| formula | space group | case | theory | remark | result | experiment |
|---|---|---|---|---|---|---|
| Ag2MgSiSe4 | No. 82 | - | r2SCAN meta-GGA | - | electronic dielectric permittivity ε_el (r2SCAN meta-GGA) 6.18 | - |
| ZnAl2SnAs4 | I-4 | - | r²SCAN+rVV10 | - | elastic shear modulus 40 GPa; Young's modulus (Y) 101 GPa | - |
| GdMgBO4 | P21/c | - | r2SCAN meta-GGA | - | net spin moment 0.0 μB per atom | - |
| In5Bi3O(310) surface | No. 140 | - | r²SCAN+rVV10 | - | specific surface energy 0.5 J m⁻² | - |
| Hg8Cd7PdO16 | No. 14 | - | HSEsol | - | formation energy per atom -0.7 eV per atom | - |
| copper pyrovanadate | No. 2 | - | r²SCAN+U | - | bulk modulus B_0 82 GPa | bulk modulus 67 GPa (give or take 8, at room temperature, by x-ray diffraction under pressure, on a single crystal) |
| RbNaNi2Ir2AlSi3 | P4mm | - | r²SCAN+rVV10 | - | cell volume per atom 18 Å³/atom | - |
| BaSr2Mg2Cu2As2P2 | P-3 | - | HSE06 hybrid DFT | - | calculated bandgap energy 1.1 eV | - |
| wurtzite boron phosphide | No. 186 | hydrogen interstitial (H(i)) | the study of a defect in HSE06 (with r²SCAN's lattice and size correction) | - | H⁺ interstitial formation energy at the valence band edge with respect to gas-phase H2 (HSE06 hybrid functional) 2.74 eV | - |
| MgZn2Be2Te5 | C2 | interstitial H | r²SCAN, against HSE06's band edges | - | donor energy level below the bottom of the conduction band 1.98 eV; defect acceptor level above the valence band edge 0.93 eV; energy separation between the deepest defect level and the nearest band edge 0.93 eV; E_f(H_i⁺, E_F = E_VBM) 1.08 eV | - |
| Ba6MgNi2W3O18 | I4/mmm | - | HSE06 hybrid DFT | - | calculated bandgap energy 4.4 eV | - |
| CoNi2 | No. 164 | - | r2SCAN meta-GGA | - | formation energy per atom 0.0 eV per atom | - |
| defect chalcopyrite zinc thiogallate | No. 82 | - | a hybrid's calculation of manganese's light (HSE06 ΔSCF on r²SCAN+U's structure, scaled to measurement) | - | luminescence energy of divalent manganese 2.1 eV | - |
| Zr7Nb2N9 | No. 225 | - | r2SCAN meta-GGA | - | cell volume per atom 12 Å³/atom | - |
| Ni3Al3Si4 | No. 229 | - | r2SCAN meta-GGA | - | net spin moment 0.0 μB per atom | - |
| CaMgAlPN4(110) surface | No. 82 | - | r2SCAN meta-GGA | may be polar | specific surface energy 2.2 J m⁻² | - |